Within r²SCAN, C-type yttrium oxide (+1.2% biaxial strain parallel to (001)) is found to have a volume of 15.1 Å3/atom. Experimentally, unstrained Y2O3 (Ia-3) has a volume of 14.90 Å³/atom (295 K, diffraction).

HgFeAl₄Se₈ (space group F-43m) was studied in PBEsol, where its volume equals 21.8 Å3/atom.

Within Stillinger-Weber (force field), Zn₆S₅Se (space group P3m1) (-3% biaxial strain parallel to (0001)) is found to have a volume of 19.8 Å3/atom.

NaAgSe (space group P4/nmm) was studied in LDA, where its volume equals 20.2 Å3/atom.

HfZrTiN₃ (space group Imm2) was studied in SevenNet-l3i5 (machine-learned potential), where its volume equals 11.3 Å3/atom.

Within PET-OMat-S (machine-learned potential), MnFeNi₆ (space group P4/mmm) (-1.2% biaxial strain parallel to (001)) is found to have a volume of 11.0 Å3/atom.

GaAl₄P₄As (space group R3m) was studied in r2SCAN+D4, where its volume equals 20.7 Å3/atom.

Within revTPSS, NaSnSb (space group P4/nmm) is found to have a volume of 32.6 Å3/atom.

TiSiC₂ (space group P6₃mc) was studied in PET-OMat-S (machine-learned potential), where its volume equals 11.9 Å3/atom.

Within PBEsol, tungsten triselenide (WSe₃) (space group Pm-3m) is found to have a volume of 29.2 Å3/atom.

Within optB86b-vdW, silver arsenide (Ag₃As) (space group Pmm2) (-1% biaxial strain parallel to (001)) is found to have a volume of 17.6 Å3/atom.

RePt9 (space group P-6m2) (at 3 GPa) was studied in LDA, where its volume equals 14.6 Å3/atom.